First-principles data

formula, symmetry, case, functional, remark, volume [Å³/atom], measured
NiCu₇, "Fm-3m, No. 225", -, AM05, -, 11.2, -
Hg₂Zn₄S₃Se₃, "P3m1, No. 156", uniaxial strain ε = +1% along [0001], r²SCAN, -, 23.3, -
ordered LiIn₀.₅Al₀.₅SSe, "C2, No. 5", -, HSE06, -, 22.9, -
TeO3, R-3c, +1.6% uniaxial strain along [0001], PET-OMat-S (machine-learned potential), -, 12.2, unstrained TeO3 (R-3c): volume = 11.35 Å³/atom (diffraction)
HfCu3Se4, P-43m, -, PET-MAD-S 1.6 (machine-learned potential), -, 23.0, -
CaAuZn₂Si, "I4mm, No. 107", -, HSE12s, -, 19.2, -
B₂AsP, "R3m, No. 160", "SL with (m, n) = (2, 2)", r²SCAN, -, 12.7, -
SrRhSn, "P4/nmm, No. 129", uniaxial strain ε = +1% along [110], r²SCAN, -, 25.9, -
Ga5P4Sb, I-4m2, -, r²SCAN, -, 21.8, -
Ge3Si, Pmma, +1.5% biaxial strain in the (010) plane, rSCAN, -, 22.7, -
Ti₃MoGe₂, "P2/m, No. 10", -, N12, -, 15.0, -
Bi₄P₂S₃, "P-3m1, No. 164", -, r2SCAN+rVV10, -, 25.5, -
orthorhombic lanthanum scandium oxide, "Pnma, No. 62", "biaxial ε∥ = +1.6%, (001) plane", SevenNet-0 (machine-learned potential), -, 13.8, unstrained LaScO3 (Pnma): volume = 13.31 Å³/atom (diffraction)
Ca₂AuZn₃, "R-3m, No. 166", -, SG4, -, 19.4, -
K2N3Br, P4/mbm, -, optB88-vdW, -, 20.8, -
In₇N₃Sb₄, "R3, No. 146", -, PET-OMat-S (machine-learned potential), -, 25.4, -
V₃B₄, "Immm, No. 71", uniaxial strain ε = +1% along [100], HISS, -, 8.2, "unstrained V3B4 (Immm): volume = 8.62 Å³/atom (295 K, diffraction)"
elemental sulfur, "P3₂21, No. 154", -, LDA, doubtful: it relaxed to a cell whose proportions differ from the given one's by over 8%, 21.3, S (Fddd): volume = 25.32 Å³/atom (diffraction)
wurtzite aluminum monophosphide, "P6₃mc, No. 186", -, r²SCAN, -, 20.5, -
PdZnAgCu, "P4mm, No. 99", -, optB88-vdW, doubtful: it relaxed to a cell whose proportions differ from the given one's by over 8%, 14.8, -
CdZn₂Te₃, "P3m1, No. 156", -, HSE06, -, 31.1, -
Zn₇S₄Se₃, "R3m, No. 160", -, r²SCAN, -, 20.9, -
LiNbO3-type zinc tin trioxide, -, -, r²SCAN, -, 11.2, -
HfZrMoZn, "P4mm, No. 99", -, PBEsol, -, 17.9, -
ordered Hf₀.₅Zr₀.₅Co₂, "F-43m, No. 216", -, WC, -, 13.2, -
SrCu₂Ag₃, "R3m, No. 160", -, PBEsol+D3(BJ), -, 17.5, -
SnCuGe, "F-43m, No. 216", -, SOGGA, -, 19.0, -
ordered In₀.₄Ga₀.₆As₀.₄Sb₀.₆, "R3m, No. 160", -, r2SCAN+SOC, -, 28.8, -
LuRh₃B₂, "P6/mmm, No. 191", -, MS2, -, 12.8, -
Ti₄GaC₂As, "P-6m2, No. 187", -, r²SCAN, -, 13.5, -
wurtzite beryllium monoxide, "P6₃mc, No. 186", -, PBEsol, -, 6.8, volume = 6.90 Å³/atom (diffraction)
LaZr2CoIr, Cmcm, -, PBEsol, -, 20.8, -